{"formula": "MoSSe", "sg": "P-3m1", "case": "P substituting for S, 1 in 8", "xc": "PBE+D3(BJ)", "lattice parameter a [Å]": 3.220, "c [Å]": 12.23, "⟨d⟩ from the doped site to its 3 NNs [Å]": 2.409, "relative change in volume per atom [%]": -0.794}
{"formula": "w-BN", "sg": "P63mc", "case": "O substituting for N, 1 in 18", "xc": "r2SCAN", "lattice parameter a [Å]": 2.553, "c [Å]": 4.218, "⟨d⟩ from the doped site to its 4 NNs [Å]": 1.671, "relative change in volume per atom [%]": 0.642}
{"formula": "hcp Re", "sg": "P63/mmc", "lab value": "a = 2.75 Å (hcp, 298 K), density 21100 kg/m³ (300 K)", "xc": "PBEsol", "lattice parameter a [Å]": 2.751, "c [Å]": 4.442, "density ρ [g/cm^3]": 21.24, "mean nearest-neighbor separation [Å]": 2.731, "separation of the closest pair of atoms [Å]": 2.731}
{"formula": "BaZn2As2", "sg": "Pnma", "lab value": "a = 10.01, b = 4.246, c = 10.91 Å (diffraction, on the paper's own axes)", "xc": "LDA", "lattice parameter a [Å]": 9.734, "b-axis length [Å]": 4.189, "c [Å]": 10.65, "density ρ [g/cm^3]": 6.393, "mean nearest-neighbor separation [Å]": 2.612, "separation of the closest pair of atoms [Å]": 2.453}
{"formula": "ZnO", "sg": "P42/mnm", "case": "N_O defect, 1 out of 16", "xc": "PBEsol", "lattice parameter a [Å]": 5.498, "c [Å]": 3.257, "⟨d⟩ from the doped site to its 4 NNs [Å]": 1.928, "relative change in volume per atom [%]": -0.188}
{"formula": "Mo", "sg": "Im-3m", "lab value": "a = 3.147 Å (bcc, powder, 298 K, filings annealed 1000 C for 3 h), density 10220 kg/m³ (>99% pure)", "xc": "PBEsol", "lattice parameter a [Å]": 3.130, "density ρ [g/cm^3]": 10.39, "mean nearest-neighbor separation [Å]": 2.711, "separation of the closest pair of atoms [Å]": 2.711}
{"formula": "ordered Mg0.25Cd0.5Zn0.125Hg0.125Te", "sg": "Imm2", "xc": "PBE", "lattice parameter a [Å]": 9.249, "b-axis length [Å]": 9.255, "c [Å]": 13.07}
{"formula": "MgAl2S4", "sg": "Pnma", "case": "Ge_Al defect (4-fold site), 1 out of 8", "xc": "PBEsol", "lattice parameter a [Å]": 12.47, "b-axis length [Å]": 7.184, "c [Å]": 5.961, "⟨d⟩ from the doped site to its 4 NNs [Å]": 2.363, "relative change in volume per atom [%]": 0.655}
{"formula": "zinc blende GaN", "sg": "F-43m", "case": "O_N defect, 1 out of 16", "xc": "r2SCAN", "lattice parameter a [Å]": 4.518, "⟨d⟩ from the doped site to its 4 NNs [Å]": 2.027, "relative change in volume per atom [%]": 1.338}
{"formula": "Ta", "sg": "Im-3m", "case": "Mo substituting for Ta, 12.5% Mo", "xc": "PBE", "lattice parameter a [Å]": 3.297, "⟨d⟩ from the doped site to its 8 NNs [Å]": 2.856, "relative change in volume per atom [%]": -1.831}
{"formula": "ordered CdS0.5Se0.5", "sg": "R-3m", "case": "As_S defect, with 25% arsenic", "xc": "PBE", "lattice parameter a [Å]": 3.964, "c [Å]": 39.70, "⟨d⟩ from the doped site to its 6 NNs [Å]": 2.886, "relative change in volume per atom [%]": 1.339}
{"formula": "CuBiOTe", "sg": "P4/nmm", "lab value": "a = 4.035, c = 9.516 Å (polycrystal, X-ray diffraction)", "xc": "PBE", "lattice parameter a [Å]": 4.062, "c [Å]": 9.729}
{"formula": "Hf2Ti2NbN5", "sg": "Imm2", "xc": "PBEsol", "lattice parameter a [Å]": 3.087, "b-axis length [Å]": 4.380, "c [Å]": 15.47, "density ρ [g/cm^3]": 9.775, "mean nearest-neighbor separation [Å]": 2.165, "separation of the closest pair of atoms [Å]": 2.130}
{"formula": "InBP2", "sg": "R3m", "case": "Zn substituting for In, 25% Zn", "xc": "PBE", "lattice parameter a [Å]": 3.581, "c [Å]": 18.91, "⟨d⟩ from the doped site to its 4 NNs [Å]": 2.338, "relative change in volume per atom [%]": -5.526}
{"formula": "In4GaAs5", "sg": "Imm2", "case": "Sn substituting for As (next to 4 In), 20% Sn", "xc": "r2SCAN", "lattice parameter a [Å]": 4.166, "b-axis length [Å]": 21.86, "c [Å]": 6.242, "⟨d⟩ from the doped site to its 4 NNs [Å]": 2.842, "relative change in volume per atom [%]": 4.163}
{"formula": "CuInSn2O6", "sg": "R3", "xc": "PBE", "lattice parameter a [Å]": 5.472, "c [Å]": 14.99}
{"formula": "Ti3Co2NiSi3", "sg": "Amm2", "case": "In substituting for Si (next to 4 Co, 2 Ni and 3 Ti), 16.7% In", "xc": "PBEsol", "lattice parameter a [Å]": 3.829, "b-axis length [Å]": 10.29, "c [Å]": 6.027, "⟨d⟩ from the doped site to its 9 NNs [Å]": 2.619, "relative change in volume per atom [%]": 4.548}
{"formula": "HfZr2CN2", "sg": "P-3m1", "xc": "PBEsol", "lattice parameter a [Å]": 3.240, "c [Å]": 7.916}
{"formula": "LaYO3", "sg": "P3m1", "xc": "PBEsol", "lattice parameter a [Å]": 3.784, "c [Å]": 17.70}
{"formula": "Li2CN2", "sg": "I4/mmm", "case": "P_N defect, 1 out of 18", "xc": "PBE", "lattice parameter a [Å]": 3.770, "c [Å]": 8.797, "mean distance between the dopant and the closest atom [Å]": 1.646, "relative change in volume per atom [%]": 4.568}
{"formula": "ZrSnSe4", "sg": "C2/m", "xc": "PBE+D3(BJ)", "lattice parameter a [Å]": 13.59, "b-axis length [Å]": 3.770, "c [Å]": 6.696, "density ρ [g/cm^3]": 5.773, "mean nearest-neighbor separation [Å]": 2.701, "lattice parameter β (conventional cell) [deg]": 118.1}
{"formula": "SrZrIn6", "sg": "P4/mmm", "xc": "r2SCAN", "lattice parameter a [Å]": 4.635, "c [Å]": 9.289}
{"formula": "rhombohedral graphite (C)", "lab value": "a = 2.456, c = 10.044 Å (graphite, rhombohedral, hexagonal axes)", "xc": "rev-vdW-DF2", "lattice parameter a [Å]": 2.466, "c [Å]": 9.974}
{"formula": "ordered Hf0.5Ti0.5N", "sg": "P4/mmm", "case": "vanadium at the Hf position, 1 out of 8", "xc": "PBEsol", "lattice parameter a [Å]": 3.076, "c [Å]": 4.339, "⟨d⟩ from the doped site to its 6 NNs [Å]": 2.144, "relative change in volume per atom [%]": -1.719}